Calculated properties

Crystal, Symmetry, Case, lab value, Functional, Result
orthorhombic Sn2Si5Ge7, Imm2, -, -, r²SCAN, lattice constant a 4.034 Å; lattice constant b 28.34 Å; lattice constant c 5.688 Å
cubic PtBaSi, P2_13, -, a = 6.639 Å (powder X-ray diffraction), PBEsol, lattice constant a 6.618 Å; density 8.262 g/cm³; mean distance to the nearest neighbour 2.620 Å; shortest distance between two atoms 2.374 Å
tetragonal Ti2CN, I4_1/amd, "B at the C position, 12.5% B-doped", -, PBE, lattice constant a 4.292 Å; lattice constant c 8.616 Å; mean distance from the doped site to its 6 nearest neighbours 2.171 Å; change in volume per atom 0.637 %
rutile-type zirconium(IV) oxide, -, "Cl at the O position, 1 out of 16", -, r²SCAN, lattice constant a 4.943 Å; lattice constant c 3.284 Å; mean distance from the doped site to its 3 nearest neighbours 2.544 Å; change in volume per atom 3.874 %
hexagonal Re3N, P-6m2, -, "a = 2.811, c = 7.154 Å", PBEsol, lattice constant a 2.801 Å; lattice constant c 7.113 Å; density 19.67 g/cm³; mean distance to the nearest neighbour 2.281 Å; shortest distance between two atoms 2.144 Å
trigonal Ga3SbAs2, P3m1, "Ge at the Sb position (site 1 of 2), 25% Ge-doped", -, PBEsol, lattice constant a 4.072 Å; lattice constant c 20.19 Å; mean distance from the doped site to its 4 nearest neighbours 2.499 Å; change in volume per atom -1.821 %
β-Si3N4, P63/m, "O substituting for N (site 2 of 2), 1 in 16", -, PBEsol, lattice constant a 7.649 Å; lattice constant c 2.924 Å; mean distance from the doped site to its 3 nearest neighbours 1.813 Å; change in volume per atom 0.962 %
orthorhombic Ru5Si3, Pbam, -, -, LDA, lattice constant a 5.184 Å; lattice constant b 9.729 Å; lattice constant c 3.995 Å; density 9.719 g/cm³; mean distance to the nearest neighbour 2.411 Å; shortest distance between two atoms 2.359 Å
tetragonal GaHf2Sb3, P-4m2, "Hg at the Ga position, 1 out of 4", -, PBEsol, lattice constant a 3.909 Å; lattice constant c 8.569 Å; mean distance from the doped site to its 8 nearest neighbours 2.924 Å; change in volume per atom 1.365 %
Ge2SSe, -, 2D sheet, -, PBE, lattice constant a 3.848 Å; lattice constant b 4.310 Å; height between the outermost atoms 2.495 Å
PtCu6, C2/m, -, -, PBE, lattice constant a 8.633 Å; lattice constant b 2.703 Å; lattice constant c 7.588 Å; density 10.84 g/cm³; mean distance to the nearest neighbour 2.553 Å; β of the conventional cell 93.83 °
orthorhombic CuAg5Ge2, Pmm2, "Zn at the Ge position (site 1 of 2), 12.5% Zn-doped", -, PBEsol, lattice constant a 4.570 Å; lattice constant b 5.700 Å; lattice constant c 4.906 Å; mean distance from the doped site to its 12 nearest neighbours 2.792 Å; change in volume per atom -0.688 %
rhombohedral Al2AsSb, R3m, "Si at the Sb position, 12.5% Si-doped", -, PBEsol, lattice constant a 4.147 Å; lattice constant c 20.61 Å; mean distance from the doped site to its 4 nearest neighbours 2.428 Å; change in volume per atom -1.754 %
rhombohedral CdK4As2, R-3m, "Sr at the K position (10-fold site), 1 out of 16", -, r²SCAN, lattice constant a 5.767 Å; lattice constant c 27.61 Å; mean distance from the doped site to its 10 nearest neighbours 3.708 Å; change in volume per atom -1.546 %
monoclinic magnesium metasilicate, C2/m, -, "MgSiO3 (enstatite, Pbca): density 3.2 g/cm³ (298 K)", PBE, lattice constant a 12.80 Å; lattice constant b 2.920 Å; lattice constant c 5.638 Å; density 3.211 g/cm³; mean distance to the nearest neighbour 1.711 Å; β of the conventional cell 100.0 °
trigonal CuNiCo, P3m1, -, -, PBE, lattice constant a 2.504 Å; lattice constant c 6.207 Å; density 8.930 g/cm³; mean distance to the nearest neighbour 2.473 Å; shortest distance between two atoms 2.457 Å
monoclinic PtTiSi2, P2_1/m, -, -, PBEsol, lattice constant a 5.549 Å; lattice constant b 3.699 Å; lattice constant c 5.959 Å; density 8.123 g/cm³; mean distance to the nearest neighbour 2.461 Å; β of the conventional cell 90.85 °
orthorhombic AlIn2Sc2N5, Imm2, "O at the N position (next to 2 Al and 4 In), 20% O-doped", -, PBE, lattice constant a 3.184 Å; lattice constant b 4.522 Å; lattice constant c 16.75 Å; mean distance from the doped site to its 6 nearest neighbours 2.366 Å; change in volume per atom 3.997 %
alpha-molybdenum(III) chloride, C2/m, -, "a = 6.112, b = 9.782, c = 6.315 Å (300 K, powder X-ray diffraction, on the paper's own axes), density 3.74 g/cm³ (α)", rev-vdW-DF2, lattice constant a 6.089 Å; lattice constant b 9.620 Å; lattice constant c 6.306 Å; density 3.801 g/cm³; mean distance to the nearest neighbour 2.401 Å; β of the conventional cell 106.9 °
orthorhombic Ti2PbBaO6, Imm2, "Fe at the Ti position, 12.5% Fe-doped", -, PBE, lattice constant a 5.765 Å; lattice constant b 7.835 Å; lattice constant c 5.865 Å; mean distance from the doped site to its 4 nearest neighbours 1.860 Å; change in volume per atom -0.209 %
rhombohedral Al3Sc2Y2N7, R-3m, "O at the N position (next to 6 Al), 4.76% O-doped", -, PBE, lattice constant a 3.159 Å; lattice constant c 54.10 Å; mean distance from the doped site to its 6 nearest neighbours 2.291 Å; change in volume per atom 0.221 %
Zn5S4Te, I-4m2, -, -, PBEsol, lattice constant a 3.904 Å; lattice constant c 27.32 Å; density 4.648 g/cm³; mean distance to the nearest neighbour 2.363 Å; shortest distance between two atoms 2.339 Å
SrMn2P2, P-3m1, -, -, PBEsol, lattice constant a 3.770 Å; lattice constant c 7.045 Å
rhombohedral ZnCdO2, R3m, "Sn at the Cd position, 14.3% Sn-doped", -, r²SCAN, lattice constant a 3.375 Å; lattice constant c 17.13 Å; mean distance from the doped site to its 4 nearest neighbours 2.082 Å; change in volume per atom 0.438 %